Calculated properties

formula	space group	case	experiment	method	remark	result
CuSnSb<sub>2</sub>	I-42d	-1.5% biaxial strain in the (001) plane	-	r2SCAN	-	lattice parameter a 6.101 Å; unit-cell parameter c 12.60 Å; theoretical density 6.030 g/cm³; mean NN distance 2.600 Å; minimum first-shell distance around Sb 2.519 Å; distance from Sb to its farthest first-shell neighbor 2.519 Å
L12 MnPt<sub>3</sub>	Pm-3m	-	-	PBEsol	-	formation energy per atom -0.32 eV/atom
NbSiC2	P3m1	-	-	TPSS	doubtful: it includes the strain energy of another functional's geometry	formation energy per atom 0.03 eV/atom
ordered PtSi<sub>0.25</sub>Ge<sub>0.75</sub>	Pmm2	-	-	PET-MAD-S 1.6 (machine-learned potential)	-	formation energy per atom 0.37 eV/atom
KMg<sub>4</sub>As<sub>3</sub>	R-3m	on the lattice of KMg4Sb3	-	r2SCAN	-	m<sub>e</sub>* 0.13 mₑ
LaPdZn	Pnma	-2% uniaxial strain along [001]	-	r2SCAN	-	lattice parameter a 7.192 Å; unit cell dimension b 4.506 Å; unit-cell parameter c 7.952 Å; theoretical density 8.008 g/cm³; mean NN distance 2.776 Å; minimum first-shell distance around Zn 2.688 Å
Co<sub>5</sub>In<sub>2</sub>Ni	R3m	-2% biaxial strain in the (10-10) plane	-	r2SCAN	-	average DOS within approximately ±0.2 eV of the Fermi level 0.787 states/eV per atom; spin polarisation near the Fermi level -60.96 %; maximum spin magnetic moment on a single atom 2.152 μ_B; energy difference ΔE with respect to the unstrained lattice 2.062 meV atom⁻¹; ⟨σ<sub>∥</sub>⟩ (tension positive) -1.083 GPa
Co<sub>4</sub>Pd<sub>3</sub>Mn<sub>2</sub>	C2/m	-	-	PET-OMat-S (machine-learned potential)	-	average volume per atom 13.2 Å³/atom
C<sub>6</sub>H<sub>3</sub>F<sub>3</sub>	C2/c	-	a = 7.424, b = 11.59, c = 7.047 Å (single crystal, 233 K, single-crystal X-ray diffraction, on the paper's own axes)	HSE06+D3	-	lattice parameter a 8.131 Å; unit cell dimension b 10.77 Å; unit-cell parameter c 7.382 Å; theoretical density 1.653 g/cm³; mean NN distance 1.211 Å; lattice angle β of the conventional cell 124.8 °
PuAl<sub>3</sub>	Pm-3m	-	-	r2SCAN-L	not the ground state	average volume per atom 19.4 Å³/atom
Ca<sub>5</sub>Pt<sub>4</sub>	C2/m	-	-	LDA	-	calculated band-gap energy 0.00 eV
Mn2CoSi	I4/mmm	-	-	LDA	-	softest optical mode frequency at q = 0 (negative if unstable) 176.1 cm-1
Hg3Be4S3Te4	R3m	-	-	r2SCAN	-	formation energy per atom -0.35 eV/atom
YSc2Sb3	I4/mmm	-	-	r2SCAN	-	softest optical mode frequency at q = 0 (negative if unstable) 58.81 cm-1
Mo<sub>2</sub>Co	I4/mcm	-2.25% uniaxial strain along [110], other dimensions held	-	HSE06	-	calculated band-gap energy 0.00 eV
Rh5Co	Cmmm	-	-	r2SCAN	doubtful: it includes the strain energy of another functional's geometry	formation energy per atom 0.03 eV/atom